Simulation summary

crystal  space group  case  experiment  method  result
rhombohedral ordered RuGe0.25Si0.75  R3  -  -  DFT-r2SCAN  cell parameter a 6.685 angstrom; c lattice constant 8.293 angstrom; volumetric mass density 8.710 g cm⁻³; avg. NN distance r_NN 2.397 angstrom; shortest Ge nearest-neighbour distance 2.424 angstrom; maximum first-shell Ge–neighbour separation r_max 2.963 angstrom
Dy2Gd2Ni13B4  Cmmm  -  -  PBE+U  cell parameter a 11.96 angstrom; b-axis length 12.19 angstrom; c lattice constant 3.890 angstrom
orthorhombic ordered Hf0.25Zr0.25Ti0.5Se2  Pmm2  ε_biax = -1% in the (001) plane  -  DFT-PBEsol  cell parameter a 5.119 angstrom; b-axis length 5.120 angstrom; c lattice constant 10.56 angstrom; volumetric mass density 5.983 g cm⁻³; avg. NN distance r_NN 2.532 angstrom; shortest Se nearest-neighbour distance 2.481 angstrom
monoclinic SrC2N2S2  C2/c  ε_biax = -1% in the (001) plane  SrC2N2S2 (C2/c): a = 9.855, b = 6.629, c = 8.196 Å (diffraction, on the paper's own axes)  DFT-r2SCAN  cell parameter a 9.917 angstrom; b-axis length 6.543 angstrom; c lattice constant 8.169 angstrom; volumetric mass density 2.554 g cm⁻³; avg. NN distance r_NN 1.520 angstrom; shortest S nearest-neighbour distance 1.617 angstrom
orthorhombic NiPd3Co4  Amm2  -  -  DFT-PBEsol  cell parameter a 2.608 angstrom; b-axis length 14.35 angstrom; c lattice constant 5.186 angstrom; volumetric mass density 10.50 g cm⁻³; avg. NN distance r_NN 2.491 angstrom; shortest Pd nearest-neighbour distance 2.453 angstrom
Mn6PtNi  P4/mmm  -  -  DFT-PBEsol  cell parameter a 3.532 angstrom; c lattice constant 7.037 angstrom; volumetric mass density 11.04 g cm⁻³; avg. NN distance r_NN 2.448 angstrom
rhombohedral Sn5Ge6Si3  R3m  ε_biax = -1% in the (0001) plane  -  DFT-PBEsol  cell parameter a 4.159 angstrom; c lattice constant 72.29 angstrom; volumetric mass density 5.122 g cm⁻³; avg. NN distance r_NN 2.503 angstrom; shortest Sn nearest-neighbour distance 2.563 angstrom; maximum first-shell Sn–neighbour separation r_max 2.822 angstrom
cubic GaZn2Si  Fm-3m  under 12 GPa  -  DFT-PBE  cell parameter a 6.162 angstrom; volumetric mass density 6.490 g cm⁻³; avg. NN distance r_NN 2.668 angstrom